Computed values

Formula & Space group & Case & Method & Remark & Result & lab value \\
\hline
rocksalt GeSe & - & - & optB88-vdW & - & volume 23.5 Å^3/atom & GeSe (Pnma): volume = 22.57 Å³/atom (diffraction) \\
hexagonal SiGe & P6₃mc & - & DFT (PBEsol) & doubtful & ε_s 14.9 & - \\
orthorhombic AlSc₄N₅ & Immm & - & DFT-LDA & - & volume 10.4 Å^3/atom & - \\
monoclinic Pt₂V₂S₆TeSe & Cm & - & r2SCAN+D3(BJ) & - & mean distance d_avg of the 6 nearest atoms from the V site 2.431 angstrom & - \\
LaNi4Ag & F-43m & - & HSE06 hybrid DFT & doubtful: it includes the strain energy of another functional's geometry & ΔE_f -0.13 eV/atom & - \\
monoclinic YLaSbSe & P2/m & - & MS-PBEl & - & ΔE_f -1.57 eV/atom & - \\
trigonal In₃Pd₂ & P3̄m1 & -2.4% biaxial strain parallel to (0001), zero out-of-plane strain & optB86b-vdW & - & electronic DOS in a window of about ±0.2 eV centered on the Fermi energy 0.283 states/eV per atom & - \\
trigonal MgH₂CdO₂Cl₂ & P3m1 & - & r2SCAN meta-GGA & - & volume 14.1 Å^3/atom & - \\